[PBEsol] MgCdZn2S4 in P3m1, +3% uniaxial strain along [0001]: static permittivity = 9
[PET-OMat-S (machine-learned potential)] Sn₃Cu₁₂Sb in Pmm2: volume = 15 Å³ per atom
[r2SCAN] half-Heusler NbCoSb in F-43m: lowest optical phonon at the zone centre (negative if imaginary) = 194.1 cm⁻¹
[PBEsol] V₂ErYO₈ in I4̄, under biaxial strain of +1.5% in the (001) plane: strain normal to the (001) plane = -1.333 %
[revTPSS] SnNbBa₂O₆ in P4/mmm, under biaxial strain of -0.8% in the (110) plane (remark: doubtful): density of states within about 0.2 eV of the Fermi level = 0.165 states/eV per atom
[PBEsol] B2 AuMn in Pm-3m (remark: not the ground state): density of states within about 0.2 eV of the Fermi level = 0.589 states/eV per atom, mean Fermi velocity = 6.384 10⁵ m/s, spin polarisation near the Fermi level = -43.77 %, largest spin moment on one atom = 3.977 μB, shear modulus (Hill average) = 38.14 GPa, Young's modulus (Hill average) = 104.5 GPa [expt.: AuMn (phase not stated): ordered moment 4.6 μB (for Mn, neutron diffraction)]
[PET-OMAD-S (machine-learned potential)] cubic TiSrO₃ in Pm3̄m, +2% uniaxial deformation along [001], cell otherwise fixed: lowest optical phonon at the zone centre (negative if imaginary) = -174.3 cm⁻¹
[GLLB-SC] ZrHf₃O₈ in P4̄m2 (remark: doubtful): hole mass (harmonic mean over directions) = 1.777 m_e
[SCAN] alpha-GeTe, +2.4% axial strain in the [0001] direction: lowest optical phonon at the zone centre (negative if imaginary) = 92.22 cm⁻¹
[WC] CaCu5-type Ni₅La, under 16 GPa pressure: density of states within about 0.2 eV of the Fermi level = 1.126 states/eV per atom
[LDA] MgHf2O5 in Cmcm: calculated smallest direct gap = 4.849 eV
[PET-MAD-S 1.6 (machine-learned potential)] AlTlLi₂ in Fm3̄m: shear modulus (Hill average) = 23.25 GPa, Young's modulus (Hill average) = 57.30 GPa, elastic constant C11 = 43.96 GPa, elastic constant C12 = 31.49 GPa, elastic constant C44 = 51.38 GPa, Poisson's ratio (Hill average) = 0.232
[rev-vdW-DF2] In₂TeSe in P3m1: volume = 33 Å³ per atom
[PBE] AlScYN₃ in P3m1, under biaxial strain of +1.5% in the (0001) plane: volume = 12 Å³ per atom
[rSCAN] cubic ZnKF₃: mean electron mass = 0.46 electron masses
[SCAN] CTiO₄ in Cmmm: energy of formation = -1.1 eV per atom
[PBE] ZnMg₃S₄ in Cm: mean distance from the S site to its 4 nearest neighbours = 2.440 Å
[HSE06] Zn2STe in P-4m2: calculated smallest direct gap = 1.958 eV
[r2SCAN] Fe₃Y in R3̄m: net moment = 1.6 μB per atom [expt.: saturation moment per atom 1.25 μB]
[r2SCAN] BiMgLi in P4/nmm: bulk modulus = 37 GPa
[PBE] FeCo₃ in Pm3̄m: net moment = 1.9 μB per atom
[PET-OMAD-S (machine-learned potential)] Ti3Nb in Imm2, -3% biaxial strain in the (100) plane: volume = 17 Å³ per atom
[PBEsol] PbAl₂MgO₆ in P4/mmm, under 1.5 GPa pressure: volume = 10 Å³ per atom
[LDA] fluorite-type SrF₂: mean electron mass = 0.50 electron masses
[GFN1-xTB (tight binding)] CuAg₃Br₄ in R3̄m: bulk modulus = 58 GPa
[PBE] zinc-blende ZnS in F-43m: calculated smallest direct gap = 2.015 eV [expt.: band gap 3.7 eV (sphalerite, 0 K)]
[PBE0@PBE] wurtzite CdTe: calculated band gap = 2.0 eV [expt.: CdTe (wurtzite, P63mc): band gap 1.53 eV (nanostructure, micro-photoluminescence)]
[PET-MAD-S 1.6 (machine-learned potential)] Mg3SSe2 in Imm2: shear modulus (Hill average) = 18.53 GPa, Young's modulus (Hill average) = 49.51 GPa, Poisson's ratio (Hill average) = 0.336, longitudinal speed of sound in a polycrystal = 5.089 km/s, transverse speed of sound in a polycrystal = 2.528 km/s, elastic Debye temperature = 288.5 K
[rev-vdW-DF2] Ge₂SSe in P2₁/m, under biaxial strain of +2.4% in the (001) plane: calculated smallest direct gap = 1.105 eV [expt.: unstrained Ge2SSe (alloy, Pnma): smallest direct gap 1.38 eV (polarised absorption and photoreflectance)]
[PBEsol] EuGeN₂ in P3m1, under biaxial strain of -2% in the (0001) plane: net moment = 1.7 μB per atom
[rev-vdW-DF2] Sn3GeO4 in C2/m, +1.5% uniaxial strain along [001]: longest distance from Ge to its first shell of neighbours = 1.978 Å, mean transverse strain = -0.115 %
[MACE-MPA-0 (machine-learned potential)] Ni₂YSi₂ in I4/mmm, under 8 GPa pressure: volume = 14 Å³ per atom [expt.: Ni2YSi2 (I4/mmm) at ambient pressure: volume 14.97 Å³/atom (diffraction)]